Computed values

TiTaGaC in P-3m1, no. 164 | DFT-HSE06 (remark: without LO-TO splitting) | highest Γ-point phonon frequency 706 1/cm
V₉Ti₂Re in Cmmm, no. 65 | PET-OMat-S (machine-learned potential) (remark: without LO-TO splitting) | highest Γ-point phonon frequency 264 1/cm
Mn2FeGa in F-43m, -1% biaxial strain in the (001) plane | PET-OMat-S (machine-learned potential) (remark: without LO-TO splitting) | highest Γ-point phonon frequency 270 1/cm
Ti₂CoPb in F-43m, no. 216, lattice fixed to that of Ti₂CoAl | DFT-r2SCAN (remark: without LO-TO splitting) | highest Γ-point phonon frequency 311 1/cm
Y3As2 in R-3m | DFT-PBEsol (remark: without LO-TO splitting) | highest Γ-point phonon frequency 212 1/cm
TaPtTl in F-43m, no. 216 | DFT-PBEsol (remark: without LO-TO splitting) | highest Γ-point phonon frequency 170 1/cm
PtCu3 in Pm-3m, +2.4% biaxial strain in the (001) plane, other dimensions held | DFT-HSE06 (remark: without LO-TO splitting) | highest Γ-point phonon frequency 201 1/cm
Ag2SiSe3 in Cmc21 | PET-OMAD-S (machine-learned potential) (remark: without LO-TO splitting) | highest Γ-point phonon frequency 440 1/cm
Pt₂CuZn in Pmm2, no. 25 | SevenNet-0 (machine-learned potential) (remark: without LO-TO splitting) | highest Γ-point phonon frequency 174 1/cm
Zr3CuPtNiAl3 in P-6 | MACE-MPA-0 (machine-learned potential) (remark: without LO-TO splitting) | highest Γ-point phonon frequency 310 1/cm
TiPd₇ in I4/mmm, no. 139, (100)-plane biaxial strain: +2.4% | EAM (force field) (remark: without LO-TO splitting) | highest Γ-point phonon frequency 250 1/cm
Ti₃AuN in Pm-3m, no. 221 | DFT-r2SCAN (remark: without LO-TO splitting) | highest Γ-point phonon frequency 641 1/cm
Ta₅Pt in C2/m, no. 12, (100)-plane biaxial strain: +0.75% | DFT-PBEsol (remark: without LO-TO splitting) | highest Γ-point phonon frequency 184 1/cm
Ge₅SnS₄Se₂ in P-3m1, no. 164 | DFT-r2SCAN (remark: without LO-TO splitting) | highest Γ-point phonon frequency 245 1/cm
MgRhCuZn in Pmmm, no. 47 | DFT-HSE06 (remark: without LO-TO splitting) | highest Γ-point phonon frequency 310 1/cm
TiZnGa in P-6m2 | DFT-HSE06 (remark: without LO-TO splitting) | highest Γ-point phonon frequency 263 1/cm
Ag₂AlBS₄ in I-4, no. 82 | DFT-PBEsol (remark: without LO-TO splitting) | highest Γ-point phonon frequency 615 1/cm
Nb₅Ru in Cmmm, no. 65 | DFT-r2SCAN (remark: without LO-TO splitting) | highest Γ-point phonon frequency 252 1/cm
SrIrCuZn in R3m, no. 160 | PET-MAD-S 1.6 (machine-learned potential) (remark: without LO-TO splitting) | highest Γ-point phonon frequency 237 1/cm
ZrSn₂S₂Se₄ in C2/m, no. 12 | r2SCAN+D3(BJ) (remark: without LO-TO splitting) | highest Γ-point phonon frequency 308 1/cm
SrNa₂SiS₃Se in P1, no. 1, lattice fixed to that of SrAg₂SiS₃Se | DFT-PBEsol (remark: without LO-TO splitting) | highest Γ-point phonon frequency 492 1/cm
ZrPtSn in F-43m, +3% uniaxial strain along [001] | PET-OMAD-S (machine-learned potential) (remark: without LO-TO splitting) | highest Γ-point phonon frequency 189 1/cm
Rb2TaSCl5 in I4mm | rev-vdW-DF2 (remark: without LO-TO splitting) | highest Γ-point phonon frequency 464 1/cm
Ti₆GaO in R-3, no. 148 | MACE-MPA-0 (machine-learned potential) (remark: without LO-TO splitting) | highest Γ-point phonon frequency 469 1/cm
L21 Co₂MnGa, +4.5% strain applied along the [111] axis | DFT-PBEsol (remark: without LO-TO splitting) | highest Γ-point phonon frequency 273 1/cm [experiment: Co2MnGa (Fm-3m): highest zone-centre phonon 260 cm⁻¹ (film, room-temperature infrared reflectance and transmittance)]
YNbO₄ (yttrium niobate) in F-43m, no. 216 | DFT-PBEsol (remark: without LO-TO splitting) | highest Γ-point phonon frequency 951 1/cm [experiment: YNbO4 (M fergusonite (monoclinic), C2/c): highest zone-centre phonon 815 cm⁻¹ (powder, Raman-active modes only, Raman spectroscopy)]
SnHgS2 in P3m1, +1.5% uniaxial strain along [11-20] | DFT-r2SCAN (remark: without LO-TO splitting) | highest Γ-point phonon frequency 346 1/cm
ZrNbSn₂Sb₂ in P4mm, no. 99 | DFT-HSE06 (remark: without LO-TO splitting) | highest Γ-point phonon frequency 227 1/cm
A15 V₃As | DFT-HSE06 (remark: without LO-TO splitting) | highest Γ-point phonon frequency 299 1/cm
SrSiN₂ in I-42d, no. 122, lattice fixed to that of SrGeN₂ | DFT-PBEsol (remark: without LO-TO splitting) | highest Γ-point phonon frequency 835 1/cm
Lu₂HfN₃ in P-3m1, no. 164 | DFT-PBEsol (remark: without LO-TO splitting) | highest Γ-point phonon frequency 537 1/cm
LiCuS in F-43m | SG4 (remark: without LO-TO splitting) | highest Γ-point phonon frequency 395 1/cm